Simulation summary

TaO2F (P42/mmc) by mBJ => calculated E_g^dir 3.859 eV [observed: TaO2F (perovskite-type with empty A site, Pm-3m): band gap = 4.1 eV (powder, diffuse reflectance)]
Y2ScBN4 (Cm) by DFT (PBE) => ⟨d⟩ from the Sc site to its 4 NNs 2.134 Å
NbTiAlC (niobium titanium aluminum carbide) (P-3m1, #164) by LAK => near-Fermi-level density of states (DOS, window half-width ≈ 0.4 eV) 0.308 states/eV per atom
Ti2PdAu (Pmm2), +0.75% uniaxial strain along [001] by DFT (PBEsol) => mean atomic volume 15.7 A^3/atom
TiWC (P3m1), at 2.5 GPa by DFT (r2SCAN) => mean atomic volume 12.4 A^3/atom
ordered HfGe0.5Si0.5O4 (R3m, #160) by HSE06@PBE => calculated band gap 6.14 eV
Ni2CsSe2 (nickel cesium selenide) (I4/mmm, #139) by SevenNet-l3i5 (machine-learned potential) (remark: doubtful: it relaxed to a cell whose proportions differ from the given one's by over 8%) => mean atomic volume 23.1 A^3/atom
AgH2NaO2 (P2_12_12, #18) by DFT (PBEsol) => heat of formation -0.95 eV atom⁻¹
B2 IrAl (Pm-3m), at 4 GPa by DFT (PBE) (remark: doubtful) => near-Fermi-level density of states (DOS, window half-width ≈ 0.2 eV) 0.272 states/eV per atom
PdNi2 (Immm), spins alternating (110) planes by DFT (PBE) => mean atomic volume 12.4 A^3/atom
ordered GaP0.5As0.5 (Pm, #6), (010) plane strained biaxially by -1.2% by HSE06@PBE => calculated band gap 1.79 eV [observed: unstrained GaP0.5As0.5 (alloy, F-43m): band gap = 2.0 eV (300 K)]
rock-salt LaSe (Fm-3m) by SevenNet-l3i5 (machine-learned potential) => bulk modulus B 75 GPa [observed: bulk modulus = 74 GPa]
ordered Mg0.125Cd0.25Zn0.625Se (P3m1, #156) by DFT (PBEsol) => m_e* 0.08 m_e
HfGe2WO8 (Cmm2) by DFT (PBEsol) => volumetric mass density 8.161 g/cm3, average distance from each atom to its closest neighbor 1.943 Å, a 6.452 Å, unit-cell parameter b 6.458 Å, unit cell dimension c 6.208 Å, ⟨d⟩ from the Hf site to its 6 NNs 2.066 Å
Ag2CuLiLu4S8 (Cm, #8), -2.25% biaxial strain in (001), no Poisson relaxation by PBEsol+D3(BJ) => directionally averaged hole effective mass (harmonic mean) 0.428 m_e
HfFe5Sn2Ge2 (hafnium iron tin germanide) (Cm, #8), (100) plane strained biaxially by +1% by DFT (PBE) => near-Fermi-level density of states (DOS, window half-width ≈ 0.2 eV) 0.694 states/eV per atom, degree of spin polarisation around E_F -27.92 %, highest spin magnetic moment among all atomic sites 2.474 μB, strain energy 2.283 meV/atom, half-trace of the in-plane stress tensor (compression negative) 2.130 GPa
cupric oxide (P4/nmm, #129), keeping the SnO lattice by rev-vdW-DF2 => near-Fermi-level density of states (DOS, window half-width ≈ 0.4 eV) 0.467 states/eV per atom, maximum zone-centre vibrational frequency of the computational cell 584.7 cm⁻¹
dhcp aluminum, (0001) plane strained biaxially by +2% by PET-OMat-S (machine-learned potential) => lowest optical phonon frequency at Γ (imaginary shown as negative) 75.53 cm⁻¹
ordered Mg0.5Cd0.5CuO2 (Pm, #6), Pm configuration, 46% heteroatomic pairs by PET-OMat-S (machine-learned potential) (remark: doubtful: it relaxed to a cell whose proportions differ from the given one's by over 8%) => mean atomic volume 13.0 A^3/atom
Ta3NbC4 (P-1), C2/m order with 42% unlike pairs by DFT (PBE) => a 3.168 Å, unit-cell parameter b 5.486 Å, unit cell dimension c 5.488 Å, volumetric mass density 12.63 g/cm3, average distance from each atom to its closest neighbor 2.235 Å
L11 CuNi, (0001) plane strained biaxially by -3.6% by EAM (force field) => mean atomic volume 10.7 A^3/atom
2H-gallium(II) sulfide, keeping the GaSe lattice by rev-vdW-DF2 => C33 4.76 GPa, C44 5.21 GPa, isotropic Poisson ratio (VRH) 0.103 [observed: unstrained GaS (P63/mmc): C44 = 9.96 GPa; unstrained GaS (β, P63/mmc): C33 = 36.4 GPa (neutron scattering)]
PbSrTi2O6 (lead strontium titanium oxide) (P4mm, #99) by SevenNet-0 (machine-learned potential) => mean atomic volume 12.6 A^3/atom
Br3CsI3RbTi (C2, #5) by DFT (PBE) => calculated band gap 0.76 eV
intermetallic MnFe5 (P-3m1, #164), (0001) plane strained biaxially by +1.5% by DFT (PBEsol) => mean atomic volume 11.0 A^3/atom
TaMoS4 (tantalum molybdenum sulfide) (P-6m2, #187) by TPSS => near-Fermi-level density of states (DOS, window half-width ≈ 0.2 eV) 0.386 states/eV per atom
yttrium orthoaluminate (R32, #155), uniaxial strain ∥ [0001]: -3% by SCAN => m_e* 0.54 m_e
PdNiSi (palladium nickel silicide) (P-62m, #189) by DFT (r2SCAN) => near-Fermi-level density of states (DOS, window half-width ≈ 0.2 eV) 0.233 states/eV per atom
In2Ga2As3Sb (Pm) by DFT (PBEsol) => mean atomic volume 26.7 A^3/atom
La3NbO7 (lanthanum niobium oxide) (Cmcm, #63), uniaxial strain ∥ [100]: -4.5% by DFT (PBE) => mean atomic volume 15.0 A^3/atom [observed: unstrained La3NbO7 (Cmcm): volume = 15.01 Å³/atom (diffraction)]
ordered Zr0.25Ti0.75O2 (C222, #21), (100) plane strained biaxially by -1.2% by PET-OMat-S (machine-learned potential) => mean atomic volume 12.3 A^3/atom
ordered SnS0.5Se0.5 (Pmm2, #25), -1.5% strain along the [010] axis, no transverse cell relaxation by DFT (PBEsol) => average distance from each atom to its closest neighbor 2.844 Å, d_min(S–first shell) 2.802 Å, longest S bond length in the first coordination shell 3.078 Å